Task: estimate the PBE result for the Cs-Y-Au compound CsY2Au2 (I4/mmm).
Answer: net magnetic moment μ 0.0 μ_B/atom

Task: estimate the a learned potential, on a structure that the potential relaxed and DFT didn't result for the barium manganese germanide BaMnGe (Amm2).
Answer: V_MLIP (MLIP-relaxed geometry, not DFT-relaxed) 27.30 A^3/atom, formation energy from a machine-learning potential on its own relaxed structure without DFT relaxation -0.379 eV atom⁻¹ and energy relative to competing phases from a machine-learning potential, on a geometry optimized with the potential but not with DFT 75 meV/atom
Experimentally, BaMnGe (P4/nmm) has a volume of 26.93 Å³/atom (diffraction).